Computed values

compound; symmetry; lab value; method; volume [Å³/atom]
monoclinic Ge2OsTe2; P21/c; -; r2SCAN+rVV10; 22.1
BeAl2SiN4; I-4; -; r2SCAN; 9.4
monoclinic KMnZrF7; C2/m; -; r2SCAN+U+rVV10; 14.2
trigonal SrPb2; P-3m1; -; r2SCAN; 35.1
zinc blende mercury monoxide; -; HgO (Imm2): volume = 16.13 Å³/atom (diffraction); r2SCAN+rVV10; 17.5
orthorhombic MgZnNbO2F3; Pmn21; -; r2SCAN; 11.2
Ba2Nb5V3O11N; Amm2; -; r2SCAN; 12.3
trigonal Nb3TeBr3Cl4; P3m1; -; r2SCAN+D4; 26.6
orthorhombic Ta3Nb3Sn2; Amm2; -; r2SCAN; 18.7
monoclinic Cd2Te3O8; C2/c; -; r2SCAN; 17.5
Cu3Mn3S8; R-3m; -; r2SCAN; 16.9
trigonal CoCuAl3; P-3m1; -; r2SCAN; 13.9